DFT results

Within Stillinger-Weber (force field), HgZn7S6Te2 (P3m1) (remark: without LO-TO splitting) is found to have a maximum zone-center phonon frequency (no LO-TO splitting) of 446 cm-1.

SmTlSe2 (R-3m, no. 166) was studied in r2SCAN, where its mean atomic volume equals 30.4 A^3/atom.

MgZnGe (F-43m, no. 216) was studied in PBEsol (remark: doubtful: two programs disagree under PBEsol), where its e-ph coupling constant equals 0.290.

hafnon (HfSiO4) was studied in MACE-MPA-0+D3(BJ) (machine-learned potential), where its mean atomic volume equals 10.8 A^3/atom. Experiment gives it a volume of 10.73 Å³/atom (diffraction).

AgS2 (Cc, no. 9) was studied in PET-OMat-S (machine-learned potential), where its formation energy from the elements equals 0.04 eV atom⁻¹.

Within HSE06, Mg2CdNi3Zn2 (Immm, no. 71) is found to have a N(E) within ~0.2 eV of EF of 0.234 states/eV per atom.

Sc2S (P-3m1, no. 164) (+3.6% uniaxial strain along [1-100]) was studied in PBEsol, where its mean atomic volume equals 20.4 A^3/atom.

Ca3Hg2P4 (C2/m) (on the lattice of Ca3Zn2P4) was studied in r2SCAN+D3(BJ)-ATM, where its N(E) within ~0.2 eV of EF equals 0.078 states/eV per atom.

Within r2SCAN, BaSnF6 (R-3m, no. 166) (-2% uniaxial strain along [11-20]) is found to have an average transverse strain of 0.633 %.

AgTaTe3 (Cmcm, no. 63) was studied in BLYP (remark: doubtful: it includes the strain energy of another functional's geometry), where its formation energy from the elements equals -0.04 eV atom⁻¹.

ZnS (P3m1, no. 156) (-1.5% biaxial strain in the (10-10) plane) was studied in PET-OMAD-S+D3(BJ) (machine-learned potential), where its mean atomic volume equals 18.4 A^3/atom. Measurements on unstrained ZnS (P63mc) find a volume of 19.81 Å³/atom (diffraction).

Within r2SCAN, Sr2AgSi (Amm2) is found to have a mean atomic volume of 30.2 A^3/atom.

Within r2SCAN+D3(BJ), ReMo2S5Te (Cm, no. 8) is found to have a crystal density of 6.469 g cm⁻³, a mean nearest-neighbour (NN) spacing of 2.423 Å, a unit cell dimension a of 5.581 Å, a lattice constant b of 9.607 Å, a unit-cell parameter c of 6.604 Å and a β (conventional cell) of 105.1 degrees.

Z-phase NbCrN (-1% uniaxial strain along [001]) was studied in MACE-MPA-0 (machine-learned potential) (remark: without LO-TO splitting), where its maximum zone-center phonon frequency (no LO-TO splitting) equals 521 cm-1.

Sr2PtZn (R3m, no. 160) was studied in PBEsol, where its formation energy from the elements equals -0.56 eV atom⁻¹.

Within PET-OMAD-S (machine-learned potential), Cs3RbCu2AsP (Pm) is found to have a Debye temperature (elastic) of 129.6 K.

Within r2SCAN, Cu2HgTiSSe3 (Cm, no. 8) (remark: doubtful) is found to have a conduction-band effective mass of 0.66 m_e.

In4GaAsSb4 (Imm2) (+2.4% biaxial strain in the (001) plane) was studied in r2SCAN, where its mean atomic volume equals 33.3 A^3/atom.

Mg3Y6Al2In (Immm, no. 71) (+1.5% shear strain between [010] and [001]) was studied in r2SCAN, where its N(E) within ~0.4 eV of EF equals 0.575 states/eV per atom, its E_strained − E_unstrained equals 1.110 meV/atom and its shearing stress (τ) equals 0.928 GPa.

Within r2SCAN, Sc2Ni2Ge (Immm, no. 71) is found to have a mean atomic volume of 15.6 A^3/atom.

La2CoNi5Cu4 (Cmmm, no. 65) was studied in WC (remark: doubtful: it includes the strain energy of another functional's geometry), where its formation energy referenced to the P6/mmm phases of LaNi3Cu2 and LaCo3Cu2 equals 17.02 meV/atom.

Mg6Se2TeS3 (P1, no. 1) was studied in PBEsol+D3(BJ) (remark: doubtful), where its harmonic average of the effective mass of holes over crystal directions equals 0.671 m_e.

MnPtO4 (P-1, no. 2) was studied in r2SCAN (remark: doubtful), where its conduction-band effective mass equals 1.37 m_e.

YTiNO2 (I212121, no. 24) was studied in PBEsol, where its speed of sound (shear waves, polycrystal) equals 4.305 km s⁻¹ and its Debye temperature (elastic) equals 636.7 K.